Computed values

1. F6 Tl2 V1 (No. 225), +1.6% uniaxial strain along [111], other dimensions held: SCAN+rVV10 magnetic moment 0.1 μB/atom
2. Cr1 N1 Ti2 (No. 164), on the lattice of Hf2CrN: AM05 magnetic moment 0.0 μB/atom
3. Ag4 Co1 Ni1 (No. 123): PBEsol+SOC magnetic moment 0.3 μB/atom
4. C1 N4 Ta3 Ti2 (No. 187), on the lattice of Ta3V2CN4: LDA magnetic moment 0.0 μB/atom
5. Ge1 Mn2 (No. 194): OFR2 magnetic moment 1.5 μB/atom
6. beta-cobalt pyroarsenate, at 15 GPa: r²SCAN magnetic moment 0.5 μB/atom
7. L10 iron platinum, on the lattice of RuPt: GGA-PBEsol magnetic moment 1.6 μB/atom [experiment: unstrained FePt (P4/mmm): net moment = 1.7 μB/atom]
8. WHfMoO6 (P312): PBEsol+SOC (remark: doubtful) magnetic moment 0.0 μB/atom
9. Cr1 F6 Zn1 (No. 148), -2.4% uniaxial strain along [0001]: HISS magnetic moment 0.2 μB/atom
10. SrPbFeTaO6 (F-43m): HSE (remark: not the ground state) magnetic moment 0.5 μB/atom
11. Nd1 O1 Se2 Te1 (No. 129): r²SCAN magnetic moment 0.6 μB/atom
12. Mn1 Pt1 Rh1 Sn1 (No. 216): AM05+SOC magnetic moment 1.1 μB/atom